We ran HSEsol on CsBi4Te6 [C2/m] and found that its lattice constant a is 51.570 angstrom, its b-axis length is 4.361 angstrom, its unit-cell edge length c is 14.404 angstrom and its lattice angle β is 100.88 °. Experiment gives it a = 51.92, b = 4.402, c = 14.512 Å (single crystal, 293 K, single-crystal X-ray diffraction, on the paper's own axes).

We ran r2SCANh on Heusler GaFeCo2 and found that its lattice constant a is 5.677 angstrom. Measurements on GaFeCo2 (Fm-3m) find a = 5.741 Å (polycrystal, 295 K, powder X-ray diffraction).

We ran revPBE on fluorite ceria and found that its lattice constant a is 5.494 angstrom. As measured, CeO2 (Fm-3m) has a = 5.4 Å (fluorite, powder, X-ray diffraction).

We ran PBE0 on monoclinic Bi3O4Cl [C2/c] and found that its lattice constant a is 19.501 angstrom, its b-axis length is 5.708 angstrom, its unit-cell edge length c is 5.757 angstrom and its lattice angle β is 105.38 °.

We ran HSE06 on thortveitite-type manganese pyrophosphate and found that its lattice constant a is 6.644 angstrom, its b-axis length is 8.598 angstrom, its unit-cell edge length c is 4.566 angstrom and its lattice angle β is 102.87 °. As measured, Mn2P2O7 (C2/m) has a = 6.62, b = 8.578, c = 4.538 Å (powder, 296 K, X-ray diffraction, on the paper's own axes).

When D022 TaPd3 [I4/mmm] is calculated with B3LYP, the lattice constant a is 3.948 angstrom and the unit-cell edge length c is 8.108 angstrom. When it is measured, a = 3.88, c = 7.978 Å (D022).

We ran r2SCAN+rVV10 on full-Heusler Pd2LiGe and found that its lattice constant a is 6.001 angstrom. Experiment gives Pd2LiGe (Fm-3m) a = 6.008 Å (Heusler L21, 300 K, powder XRD).

We ran PBE0 on TlPbI3 [Cmcm] and found that its lattice constant a is 4.675 angstrom, its b-axis length is 15.434 angstrom and its unit-cell edge length c is 11.884 angstrom. Measurements on it find a = 4.625, b = 14.885, c = 11.857 Å (diffraction, on the paper's own axes).

We ran r2SCAN+D4 on Cs2Ba3(P2O7)2 [P212121] and found that its lattice constant a is 8.995 angstrom, its b-axis length is 9.573 angstrom and its unit-cell edge length c is 18.737 angstrom. In experiments on Cs2Ba3(P2O7)2 (P212121), a = 9.017, b = 9.606, c = 18.689 Å (296 K, diffraction, on the paper's own axes).

We ran B3LYP on NaInSe2 [R-3m] and found that its lattice constant a is 4.068 angstrom and its unit-cell edge length c is 21.183 angstrom. Experimentally, it has a = 3.972, c = 20.89 Å (CsCl2I type).

When Cr7C3 [Pnma] is calculated with PBE, the lattice constant a is 4.505 angstrom, the b-axis length is 6.898 angstrom and the unit-cell edge length c is 12.075 angstrom. As measured, Cr7C3 (Pnma) has a = 4.526, b = 7.01, c = 12.142 Å (diffraction, on the paper's own axes).

We ran HSE06 on monoclinic thallium tin sulfide Tl2SnS3 [C2/m] and found that its lattice constant a is 24.442 angstrom, its b-axis length is 3.862 angstrom, its unit-cell edge length c is 7.508 angstrom and its lattice angle β is 92.08 °.

When cubic cesium thallium silver bromide Cs2TlAgBr6 [Fm-3m] is calculated with optB88-vdW, the lattice constant a is 11.166 angstrom. Experimentally, it has a = 11.08 Å.

We ran vdW-DF-cx on neodymium orthoferrite perovskite and found that its lattice constant a is 5.619 angstrom, its b-axis length is 7.715 angstrom and its unit-cell edge length c is 5.407 angstrom. In the lab, it shows a = 5.59, b = 7.76, c = 5.45 Å (orthorhombic perovskite, 300 K, Pnma setting, neutron powder diffraction, on the paper's own axes).

When ilmenite (iron(II) titanate) is calculated with BLYP, the lattice constant a is 5.128 angstrom and the unit-cell edge length c is 14.277 angstrom. Experimentally, FeTiO3 (R-3) has a = 5.091, c = 14.056 Å (ilmenite, natural terrestrial crystal, near stoichiometric, X-ray diffraction).

When Be2C [Fm-3m] is calculated with HSEsol, the lattice constant a is 4.293 angstrom. In the lab, Be2C (Fm-3m) shows a = 4.35 Å (CaF2 type).

When C14 HfAl2 [P63/mmc] is calculated with B3LYP, the lattice constant a is 5.263 angstrom and the unit-cell edge length c is 8.740 angstrom. In the lab, HfAl2 (P63/mmc) shows a = 5.241, c = 8.674 Å (powder X-ray diffraction).

We ran revPBE+D3 on D03 triiron silicide and found that its lattice constant a is 5.529 angstrom. In the lab, it shows a = 5.662 Å (diffraction).

When cubic strontium hexaboride [Pm-3m] is calculated with vdW-DF3-opt2, the lattice constant a is 4.176 angstrom. Experiment gives it a = 4.198 Å (cubic).

When O'3-sodium nickel oxide is calculated with r2SCAN0, the lattice constant a is 5.297 angstrom, the b-axis length is 2.789 angstrom, the unit-cell edge length c is 5.550 angstrom and the lattice angle β is 110.93 °. Measurements on it find a = 5.321, b = 2.844, c = 5.582 Å (powder diffraction, on the paper's own axes).

When monoclinic osmium tetroxide [C2/c] is calculated with BEEF-vdW, the lattice constant a is 9.774 angstrom, the b-axis length is 4.733 angstrom, the unit-cell edge length c is 9.046 angstrom and the lattice angle β is 116.59 °.

When NdB6 [Pm-3m] is calculated with rev-vdW-DF2, the lattice constant a is 4.123 angstrom. Experimentally, it has a = 4.11 Å (CaB6 type (D21)).

We ran PBE0 on cubic La2O3 [Ia-3] and found that its lattice constant a is 11.349 angstrom. Measurements on La2O3 (Ia-3) find a = 11.286 Å (cubic, powder, 298 K, minority phase in V-Fe-Ti-Cr-La alloy, 2 at% La, XRD Rietveld refinement).

When CdCl2-type nickel iodide [R-3m] is calculated with r2SCAN, the lattice constant a is 3.958 angstrom and the unit-cell edge length c is 20.625 angstrom. Experiment gives it a = 3.892 Å (CdCl2 type).